First-principles data

crystal	space group	case	functional	calculated band gap Eg [eV]	expt.
YPaPt4	I4mm, no. 107	-	r2SCAN	0.00	-
CsZnInCl4	Pnma, no. 62	-	HSE06	4.52	-
TlRh3Te2	P6/mmm, no. 191	-	r2SCAN	0.00	-
Li7Cu5Ta4O16	P2	-	r2SCAN	1.94	-
Li2SnSiS4	I-42m	start: r²SCAN	GW (G0W0@r²SCAN)	2.88	-
CsBaSb	Pnma, no. 62	-	DD-RSH-CAM with spin-orbit coupling	2.19	-
monoclinic CsSnCl3	-	-	HSE06	3.61	optical gap = 3.33 eV (at room temperature, by UV-visible absorption spectroscopy, on a powder)
TlGa2AsSe6	P1, no. 1	-	r²SCAN+rVV10	1.34	-